DFT results

At the r2SCAN level, tetragonal WMn2Ga (P4/mmm, tetragonal) shows a magnetic moment of 1.33 Bohr magnetons per atom. According to HSE06, trigonal NaFeO6Br (P312, trigonal) has a magnetic moment of 0.22 Bohr magnetons per atom. According to r2SCAN, tetragonal TaFePtPd (I-4m2, tetragonal) (biaxial ε∥ = +2%, (001) plane) has a magnetic moment of 0.53 Bohr magnetons per atom. At the BLYP level, cubic RuRh2In (Fm-3m, cubic) shows a magnetic moment of 0.72 Bohr magnetons per atom. At the rVV10 level, monoclinic VPtSSe3 (Pm, monoclinic) shows a magnetic moment of 0.16 Bohr magnetons per atom. At the LDA level, cubic Mn3Co (Pm-3m, cubic) (fixed Mn3Ir cell) shows a magnetic moment of 0.00 Bohr magnetons per atom. At the PBEsol level, CmCo2 (Fd-3m) (remark: not the ground state) shows a magnetic moment of 2.67 Bohr magnetons per atom. At the HSE06 level, orthorhombic IrPdO4 (Cmmm, orthorhombic) ((001) biaxial strain, ε∥ = +2.25%, ε⊥ = 0) shows a magnetic moment of 0.23 Bohr magnetons per atom. At the LDA level, Fe3ZnC (Pm-3m) shows a magnetic moment of 0.82 Bohr magnetons per atom. When TiCo2Ge (Fm-3m) is measured, the saturation moment per atom is 0.485 μB (L2_1). According to r2SCAN, full-Heusler TiCo2Ge has a magnetic moment of 0.50 Bohr magnetons per atom. According to LDA, tetragonal CrFe2Pd2 (I4/mmm, tetragonal) (remark: doubtful: the result may owe much to the strain of another method's geometry) has a magnetic moment of 0.72 Bohr magnetons per atom. At the LDA level, Co4Rh (I4/m) (+2% biaxial strain in the (001) plane, other dimensions held) shows a magnetic moment of 1.51 Bohr magnetons per atom. According to HISS, TiVBr6 (P-31m) (on the lattice of HfVBr6) has a magnetic moment of 0.00 Bohr magnetons per atom. When MnFe2Si (Fm-3m) is measured, the saturation moment per atom is 0.625 μB (isothermal magnetization at 100 K). According to LDA, cubic MnFe2Si (Fm-3m, cubic) has a magnetic moment of 0.75 Bohr magnetons per atom. According to r2SCAN, orthorhombic CoPd5 (Cmmm, orthorhombic) has a magnetic moment of 0.62 Bohr magnetons per atom. At the LDA (VWN) level, tetragonal MnGaSn (I4mm, tetragonal) (biaxial ε∥ = +1.5%, (001) plane) shows a magnetic moment of 0.00 Bohr magnetons per atom. According to PBEsol, rhombohedral Nd2Ir3Pt (R-3m, rhombohedral) has a magnetic moment of 1.06 Bohr magnetons per atom. At the MS-B86bl level, triclinic CuGeF6 (P-1, triclinic) (biaxial ε∥ = -1.5%, (001) plane) shows a magnetic moment of 0.12 Bohr magnetons per atom. At the LDA (VWN) level, hexagonal SnFe3Ge2 (P6/mmm, hexagonal) (-1.5% uniaxial strain parallel to [11-20]) shows a magnetic moment of 0.62 Bohr magnetons per atom. At the HSE06 level, tau-MnAl (P4/mmm) (-0.8% biaxial strain in the (110) plane) shows a magnetic moment of 1.83 Bohr magnetons per atom. According to HSE06, tetragonal TiCuAu (I4mm, tetragonal) has a magnetic moment of 0.20 Bohr magnetons per atom. Experimentally, MnNi3 (Pm-3m) has a saturation moment per atom of 1.1 μB (Cu3Au type, 0 K, ordered state). At the HSE06 level, L12 MnNi3 (Pm-3m, cubic) shows a magnetic moment of 1.47 Bohr magnetons per atom. At the PBEsol+SOC level, tetragonal GdAgTe2 (P-42_1m, tetragonal) shows a magnetic moment of 0.00 Bohr magnetons per atom. According to r²SCAN+D3(BJ)-ATM, rhombohedral NaReCl6 (R-3, rhombohedral) has a magnetic moment of 0.25 Bohr magnetons per atom. At the TM level, cubic VRuFe4 (F-43m, cubic) (fixed TaRuFe4 cell) (remark: doubtful) shows a magnetic moment of 1.16 Bohr magnetons per atom. According to PBEsol+D3, orthorhombic CuSiSO2 (Pmc2_1, orthorhombic) (at a pressure of 2 GPa) (remark: doubtful: the run may have ended in a false, metastable or unconverged electronic or spin state) has a magnetic moment of 0.00 Bohr magnetons per atom. At the r2SCAN level, NiCd3O4 (Pmmm) shows a magnetic moment of 0.00 Bohr magnetons per atom. According to r2SCAN, tetragonal ScMnAsO (P4/nmm, tetragonal) has a magnetic moment of 0.94 Bohr magnetons per atom. In experiments on unstrained FePt (P4/mmm), the net moment is 1.7 μB/atom. At the r²SCAN+SOC level, L10 iron platinum (P4/mmm, tetragonal) (fixed RuPt cell) shows a magnetic moment of 1.75 Bohr magnetons per atom. At the LDA level, trigonal Ba2TiMnSe6 (P-3m1, trigonal) (biaxial ε∥ = +1.5%, (0001) plane) (remark: not the ground state) shows a magnetic moment of 0.28 Bohr magnetons per atom. At the PBEsol+SOC level, cubic MgHfCoGa (F-43m, cubic) (fixed MgHfRhGa cell) shows a magnetic moment of 0.12 Bohr magnetons per atom. At the rMGGAC level, cubic BaSrIrNiO6 (F-43m, cubic) shows a magnetic moment of 0.50 Bohr magnetons per atom.